DFT results

| Compound | Symmetry | Case | experimental value | Functional | Remark | Theoretical band gap [eV] |
|---|---|---|---|---|---|---|
| V₂S₂SeTe | P3m1 | - | - | HSE06 | - | 0.00 |
| ordered Hf₀.₅Zr₀.₅O₂ | Pc | +1.5% (010) biaxial strain | - | HSE06@PBE | - | 5.81 |
| Al₂HgS₄ | I4̄ | lattice fixed to that of HgGa₂S₄ | - | SCAN | - | 2.38 |
| ordered Zn₀.₅Cd₀.₅Te | P4̄m2 | +1.2% (001) biaxial strain | - | PBE0 | - | 2.61 |
| TiSO₅ | Pnma | +0.8% (100) biaxial strain | - | PBE | - | 2.15 |
| ScY₂LaO₆ | P3m1 | - | - | HSEsol | - | 5.09 |
| RuSe2 | Pnnm | on the lattice of FeSe2 | unstrained RuSe2 (Pa-3): band gap = 0.9 eV | GW (G0W0@PBEsol) | - | 0.72 |
| FeSbAs | Pmn2₁ | (001) in-plane biaxial strain of +1%, no out-of-plane cell relaxation | - | revPBE | - | 0.00 |
| Ga₆La | Pm3̄m | - | - | r2SCAN+rVV10 | - | 0.00 |
| Cd3Be2S5 | R3m | - | - | mBJ | - | 2.83 |
| MoSi₄C₅ | P3m1 | uniaxial [0001] strain of +3% | - | WC | - | 0.00 |
| stishovite (silicon dioxide) | P4₂/mnm | - | optical gap = 8.75 eV (single crystal, 290 K, optical absorption threshold) | HSE06@PBE | - | 7.69 |
| ordered PbS₀.₅Se₀.₅ | P4/nmm | +1.5% (001) biaxial strain | unstrained PbS0.5Se0.5 (alloy, Fm-3m): band gap = 0.33 eV (300 K) | PBEsol+SOC | doubtful: the gap is so narrow that the bands may be crossed or inverted | 0.13 |
| ordered Ge₀.₂₅Si₀.₇₅O₂ | C2/m | -1.5% (100) biaxial strain | - | HSE06@PBE | - | 6.25 |
| chromium sulfur bromide (CrSBr) | - | 2D sheet, uniaxial strain of +2.4% in the sheet plane, transverse to the shortest primitive vector | - | PBE+U | - | 1.06 |
| Cd₄SSe₂Te | Pm | -2% (001) biaxial strain | - | LDA | doubtful: the gap is so narrow that the bands may be crossed or inverted | 0.08 |
| ordered AlP₀.₈As₀.₂ | R3m | - | - | B3LYP | - | 2.67 |
| Ni₂CoMn | Pmmm | - | - | PBEsol | not the ground state | 0.00 |
| MoWGe₂Si₂ | Cm | -1.2% (010) biaxial strain | - | optB88-vdW | - | 0.00 |
| CuAlW2O8 | P2 | - | - | GW (G0W0@PBEsol) | - | 1.20 |
| InNaF₄ | R3̄m | - | - | PBE0@PBE | - | 6.85 |
| Ga₂BAs₃ | P3m1 | - | - | HSE06 | - | 0.47 |
| SnSi₅ | P3m1 | - | - | revTPSS | - | 0.00 |
| Si3C2Ge | Imm2 | +1.6% uniaxial strain along [100] | - | LDA | - | 0.00 |